First-principles data

With PET-OMAD-S (machine-learned potential), we obtain for Nb₃B₄ (space group Immm) (-3% biaxial strain in the (001) plane) a mean atomic volume of 9.9 Å^3/atom. When unstrained Nb3B4 (Immm) is measured, the volume is 10.97 Å³/atom (diffraction).
With PET-OMat-S (machine-learned potential), we obtain for Hf4ZrTa5Si6 (space group P3) (+1.2% biaxial strain in the (0001) plane) a mean atomic volume of 17.7 Å^3/atom.
Calculations on Ba₂AsNbO₆ (space group P4/mmm) with MACE-MPA-0 (machine-learned potential) yield a mean atomic volume of 14.7 Å^3/atom.
With PET-OMat-S (machine-learned potential), we obtain for Ga₆AlAs₆Sb (space group Cm) (-1.6% biaxial strain in the (001) plane) a mean atomic volume of 24.2 Å^3/atom.
Calculations on ordered Hf₀.₇₅Zr₀.₂₅O₂ (space group I4̄2m) (+2% uniaxial strain along [001]) with MACE-MPA-0 (machine-learned potential) yield a mean atomic volume of 11.6 Å^3/atom.
With MACE-MPA-0+D3(BJ) (machine-learned potential), we obtain for Li₂NiH₄ (space group I4/mmm) a mean atomic volume of 7.8 Å^3/atom.
Calculations on ordered W₀.₅Mo₀.₅O₃ (space group P2₁/m) (-1% biaxial strain in the (001) plane) with rev-vdW-DF2 yield a mean atomic volume of 12.7 Å^3/atom.
With PBE+D3(BJ), we obtain for MoReSe₄ (space group P6̄m2) a mean atomic volume of 19.4 Å^3/atom.
With PET-OMAD-S (machine-learned potential), we obtain for Ga₅InAs₆ (space group Pmm2) a mean atomic volume of 23.6 Å^3/atom.
Calculations on Si2CGe (space group P3m1) (at 4 GPa) with GFN1-xTB (tight binding) yield a mean atomic volume of 16.1 Å^3/atom.
With MACE-MPA-0 (machine-learned potential), we obtain for Zr₃Sc (space group Pm3̄m) a mean atomic volume of 23.1 Å^3/atom.
Calculations on Ba4Mg2In2Si3Ge (space group Fmm2) (+1% uniaxial strain along [001]) with PET-OMAD-S (machine-learned potential) yield a mean atomic volume of 29.9 Å^3/atom.
With DFT-PBE, we obtain for ordered W₀.₅Mo₀.₅Al₂ (space group F222) a mean atomic volume of 15.4 Å^3/atom.
With PET-OMAD-S (machine-learned potential), we obtain for MgZnO2 (space group R-3m) a mean atomic volume of 9.5 Å^3/atom.
With PBE+U, we obtain for Fe3TlO4 (space group I4/m) a mean atomic volume of 14.1 Å^3/atom.
Calculations on Mg₂Cd₂Te₃Se (space group C2) with PET-MAD-S 1.6 (machine-learned potential) yield a mean atomic volume of 32.6 Å^3/atom.
With DFT-PBEsol, we obtain for CoCu (space group P4/mmm) a mean atomic volume of 11.0 Å^3/atom.
With DFT-PBE, we obtain for K₂NiAs₂ (space group Cmcm) a mean atomic volume of 27.4 Å^3/atom. In experiments on K2NiAs2 (Cmcm), the volume is 26.32 Å³/atom (diffraction).
Calculations on ordered WS₁.₂₅Se₀.₇₅ (space group Cm) (Cm order with 25% unlike pairs) with PET-MAD-S 1.6+D3(BJ) (machine-learned potential) yield a mean atomic volume of 19.0 Å^3/atom.
Calculations on PbZnSe₂ (space group P3m1) with rVV10 yield a mean atomic volume of 30.7 Å^3/atom.
Calculations on ordered Ge₀.₃₇₅Sn₀.₃₇₅Si₀.₂₅ (space group Cm) with PET-OMat-S (machine-learned potential) yield a mean atomic volume of 28.9 Å^3/atom.
With rigid-ion Morse (force field), we obtain for zircon (ZrSiO₄) (+1% biaxial strain in the (100) plane) a mean atomic volume of 11.1 Å^3/atom. Experimentally, unstrained ZrSiO4 (I41/amd) has a volume of 10.93 Å³/atom (diffraction).
Calculations on wurtzite CdS (space group P63mc) with DFT-r2SCAN yield a mean atomic volume of 25.5 Å^3/atom. Measurements on it find a volume of 25.12 Å³/atom (diffraction).
With DFT-PBEsol, we obtain for GeSi3 (space group R3m) (-3% biaxial strain in the (0001) plane) a mean atomic volume of 20.1 Å^3/atom.